DFT results

r2SCAN gives Li2Zr7S9 (space group P-6m2) (remark: the magnetic order is undecided) a magnetic moment per atom of 0.1 μ_B/atom. r2SCAN predicts that Zn$_{2}$SiO$_{4}$ (zinc silicate) (space group I-42d) has a cell volume per atom of 11 Å^3/atom. Measurements on Zn2SiO4 (R-3) find a volume of 12.52 Å³/atom (diffraction).